Simulation summary

Q: What does DFT-r2SCAN give for hexagonal V₄CP₃ (P6₃/mmc)?
A: The heat of formation is -0.8 eV atom⁻¹.

Q: What does r²SCAN+U+rVV10 give for cubic Cs₂KCrCl₆ (Fm3̄m)?
A: The volume per atom is 29 Å^3/atom.

Q: What does DFT-r2SCAN give for tetragonal BaPt₃Al₄ (P4/mmm)?
A: The bulk modulus B0 is 75 GPa.

Task: estimate the r²SCAN0 result for B1 NaBr.
Answer: calculated lowest direct bandgap 6.57 eV, mass density 3.26 g/cm³ and energy relative to competing phases -472 meV per atom
In experiments on it, the band gap is 7.5 eV (NaCl structure) and the density is 3.21 g/cm³ (NaCl type).

Task: estimate the r²SCAN+rVV10 result for tetragonal Sr₂CrNbO₆ (I4/m).
Answer: net magnetic moment μ 0.0 μB/atom

Task: estimate the DFT-r2SCAN result for RhAs2O6 (C2/m).
Answer: mass density 6.25 g/cm³, energy relative to competing phases 59 meV per atom and cohesive energy 4.23 eV atom⁻¹

Q: What does r²SCAN+U give for MgAlCrO₄ spinel (Imma)?
A: The mass density is 4.00 g/cm³ and the energy relative to competing phases is 1 meV per atom.

Q: What does r²SCAN+D4 give for PF3 (Pnma)?
A: The volume per atom is 17 Å^3/atom.

Task: estimate the DFT-HSE06 result for cubic RuBe₄Si (F4̄3m).
Answer: calculated E_gap 0.1 eV

Task: estimate the r²SCAN+rVV10 result for In2ZrI6 (P4/mnc).
Answer: mass fraction released as I in the first step 58.6 %

Task: estimate the r²SCAN+rVV10 result for monoclinic ReTcCl₈ (Pc).
Answer: net magnetic moment μ 0.0 μB/atom

Q: What does r²SCANh give for Cs2TeO3 (P3m1)?
A: The calculated E_gap is 3.5 eV.

Task: estimate the DFT-r2SCAN result for tetragonal NaMn₂SbSe (I4mm).
Answer: volume per atom 26 Å^3/atom

Q: What does DFT-HSE06 give for tetragonal Ca₃MgSe₄ (I4/mmm)?
A: The calculated lowest direct bandgap is 3.16 eV, the mass density is 3.84 g/cm³ and the energy relative to competing phases is 37 meV per atom.

Task: estimate the DFT-r2SCAN result for Co21Ir2B6 (Fm-3m).
Answer: mass density 9.87 g/cm³, energy relative to competing phases 32 meV per atom, cohesive energy 5.28 eV atom⁻¹ and density of states at the Fermi energy 0.82 per eV per atom

Q: What does r²SCAN+U give for orthorhombic K₂MnO₃ (Cmcm)?
A: The calculated E_gap is 2.7 eV.

Task: estimate the DFT-HSE06 result for monoclinic Mg₂ZrBr₆ (P2₁/m).
Answer: calculated E_gap 1.0 eV

Q: What does DFT-r2SCAN give for trigonal Pb₆As₂S₁₁ (P3̄)?
A: The volume per atom is 31 Å^3/atom.

Task: estimate the DFT-r2SCAN result for MnFe2S4 (I-4).
Answer: largest site-resolved magnetic moment 4.12 Bohr magnetons and μ_0M_s 0.39 T

Task: estimate the DFT-PBE result for elpasolite Cs₂KYF₆.
Answer: net magnetic moment μ 0.0 μB/atom

Q: What does r²SCAN+U+rVV10 give for CsCrCl3 (I4/mcm)?
A: The volume per atom is 26 Å^3/atom.
Experimentally, CsCrCl3 (P63mc) has a volume of 28.38 Å³/atom (diffraction).

Task: estimate the r²SCAN+rVV10 result for Ra2DyBiO6 (Fm-3m) (remark: 4f moments left out).
Answer: net magnetic moment μ 0.0 μB/atom

Task: estimate the DFT-r2SCAN result for orthorhombic MoMn₃B₄ (Pmn2₁).
Answer: heat of formation -0.4 eV atom⁻¹

Q: What does DFT-r2SCAN give for monoclinic NaBeAsO₄ (Pc)?
A: The calculated E_gap is 5.1 eV.